ZrSe2 [R-3m], biaxially strained by +0.75% in the (0001) plane; DFT-LDA; ΔE vs. the undeformed cell: 1.032 meV per atom; mean in-plane stress σ∥ (positive = tensile): 0.936 GPa
ordered AlP0.5As0.5 [R3m], (0001) plane strained biaxially by +2.25%, remaining dimensions unchanged; PET-OMat-S+D3(BJ) (machine-learned potential); ΔE vs. the undeformed cell: 12.89 meV per atom; mean in-plane stress σ∥ (positive = tensile): 4.053 GPa
CaCdSn [P6_3mc], using the SrCdSn cell parameters; HSE (remark: without LO-TO splitting); top zone-centre optical mode: 176 1/cm
Ca2AsSb2 [Immm]; GGA-PBEsol; lowest zone-center optical phonon frequency (negative if imaginary): 67.59 1/cm
Fe3GaSi2 [P6/mmm], biaxially strained by +1.6% in the (0001) plane; GGA-PBEsol; net spin moment: 0.00 μB per atom
BaSrMg [F-43m], using the BaSrIn cell parameters; r²SCAN (remark: doubtful: two programs disagree under PBEsol); electron-phonon coupling parameter: 0.690
Mo4SiC2P [P-6m2]; PET-OMAD-S (machine-learned potential); ΔHf: -0.26 eV/atom
CsScO2 [P6_3/mmc], using the CsLuO2 cell parameters; GGA-PBEsol; lowest zone-center optical phonon frequency (negative if imaginary): 33.64 1/cm
Sr2CrNbO6 [C2/m], at 6 GPa; GGA-PBEsol (remark: not the ground state); maximum site-projected spin moment: 2.304 μ_B
CuF3 [C2/m], biaxially strained by -2.4% in the (001) plane; PBEsol+D3(BJ); net spin moment: 0.50 μB per atom
Fe5Ga [C2/m]; GGA-PBEsol; average volume per atom: 11.3 Å³ per atom
La6LuScO2 [Fm-3m]; GGA-PBEsol; average volume per atom: 25.8 Å³ per atom
HgSnF6 [R-3]; r²SCAN; calculated VBM–CBM gap: 3.11 eV
Ba4Hf3PbO12 [P4/mmm]; GGA-PBEsol (remark: doubtful: two programs disagree under PBEsol); harmonic mean of the directional hole effective masses: 0.630 m0
Lu3S2 [R-3m]; BEEF-vdW; average volume per atom: 22.5 Å³ per atom
HfZrRu2Sb2 [P-4m2], -1.2% [110] uniaxial strain; MACE-MPA-0 (machine-learned potential); lowest zone-center optical phonon frequency (negative if imaginary): 94.09 1/cm
Cd2HgZnTe4 [Pmm2]; PET-OMAD-S (machine-learned potential); ΔHf: -0.32 eV/atom
TaWMo2N4 [P-3m1]; SevenNet-0 (machine-learned potential); modulus of rigidity (Hill average): 111.8 GPa; Young's modulus (Voigt–Reuss–Hill average): 304.6 GPa; single-crystal elastic constant C11: 502.6 GPa; single-crystal elastic constant C12: 315.8 GPa; single-crystal elastic constant C13: 229.8 GPa; single-crystal elastic constant C33: 805.1 GPa
ordered Sc0.5Al0.5N [P4/mmm], pressure: 1.5 GPa; r²SCAN; average volume per atom: 10.0 Å³ per atom
NaB2NbO6 [R-3]; r²SCAN; lowest zone-center optical phonon frequency (negative if imaginary): 157.2 1/cm; average high-frequency dielectric constant: 3.567; isotropically averaged refractive index n(λ → ∞): 1.889; linear birefringence (e-ray index minus o-ray index): -0.313
ordered Sn0.125Si0.375Ge0.5 [P3m1]; r²SCAN; average volume per atom: 23.1 Å³ per atom
RbAu2PSe4 [I222]; WC; average volume per atom: 27.9 Å³ per atom
CsBi2F7 [Cmmm]; optB88-vdW (remark: without LO-TO splitting); top zone-centre optical mode: 449 1/cm
Pb2HgSe2Te [P-3m1]; r²SCAN (remark: without LO-TO splitting); top zone-centre optical mode: 137 1/cm
Lu4Pt4AlGa [C2/m]; MACE-MPA-0 (machine-learned potential); ΔHf: -1.17 eV/atom
In2GaAs2Sb [P3m1], -0.8% uniaxial strain along [0001]; optB86b-vdW; electronic DOS in a window of about ±0.2 eV centered on the Fermi energy: 0.070 states/eV per atom
chalcopyrite MgGeP2, +2.4% [001] uniaxial strain, lateral dimensions fixed; HISS; calculated smallest direct gap: 2.544 eV [experiment: unstrained MgGeP2 (sphalerite, F-43m): band gap = 2.0 eV]
Ag3Cu2In [P-6m2]; GGA-PBEsol; ρ × λ parallel to the c axis: 11.94 10⁻¹⁶ Ω m²
TiSi4C5 [I-4m2]; PET-MAD-S 1.6+D3(BJ) (machine-learned potential); compression modulus: 204 GPa
AgSn [P21/m]; r²SCAN; ΔHf: 0.11 eV/atom
ZnGeN2 [R3m]; r²SCAN; average volume per atom: 11.5 Å³ per atom [experiment: ZnGeN2 (Pna21): volume = 11.40 Å³/atom (diffraction)]
AgAuGa2Se4 [I-4]; HSE; ΔHf: -0.50 eV/atom